formula  space group  functional  result  experiment
tetragonal Ba<sub>4</sub>Sr<sub>2</sub>Sn<sub>3</sub>Tc<sub>3</sub>O<sub>18</sub>  P4/mbm, tetragonal  HSE06  volume 13 Å³ per atom  -
monoclinic WSi<sub>2</sub>O<sub>7</sub>  C2, monoclinic  r2SCAN+rVV10  calculated band gap 2.6 eV  -
orthorhombic CuHfSnO<sub>5</sub>  Cmc2<sub>1</sub>, orthorhombic  r2SCAN+rVV10  largest atomic moment 0.66 μB; magnetisation 0.00 T; lead of parallel spins over the best other order -13 meV per magnetic atom  -
cubic Fe<sub>3</sub>Ge  Pm-3m, cubic  r2SCAN  largest atomic moment 2.73 μB; magnetisation 1.85 T; size of the spin polarisation at Fermi level 19 %; lead of parallel spins over the best other order 157 meV per magnetic atom  ordered moment 2.2 μB (for Fe, magnetization and Mossbauer spectroscopy), saturation moment per atom 1.65 μB (cubic L1_2 (ε1), 0 K)
Zn2GaO3(NO3)  P21/c  r2SCAN+rVV10  density 4.44 g/cm³; energy above competing phases 56 meV/atom; cohesive energy 4.12 eV/atom  -
rhombohedral Cr<sub>2</sub>NiIn  R-3m, rhombohedral  r2SCAN  density 7.86 g/cm³; energy above competing phases 65 meV/atom; cohesive energy 3.55 eV/atom; states at Fermi level 0.37 per eV per atom  -
orthorhombic Ir<sub>2</sub>O<sub>2</sub>F<sub>3</sub>  Imm2, orthorhombic  r2SCAN  volume 12 Å³ per atom  -
cubic BaOs<sub>2</sub>O<sub>6</sub>  Fm-3m, cubic  r2SCAN  magnetic moment 0.0 μB per atom  -
monoclinic SnGe<sub>7</sub>P<sub>16</sub>  Pm, monoclinic  r2SCAN  volume 23 Å³ per atom  -
monoclinic Ba<sub>2</sub>GeO<sub>3</sub>  P2<sub>1</sub>/m, monoclinic  r2SCAN  volume 19 Å³ per atom  -
monoclinic BiNbO<sub>5</sub>  P2, monoclinic  r2SCAN+rVV10  volume 15 Å³ per atom  -
trigonal La<sub>2</sub>YCuO<sub>5</sub>  P-3m1, trigonal  r2SCAN  formation energy -3.2 eV per atom  -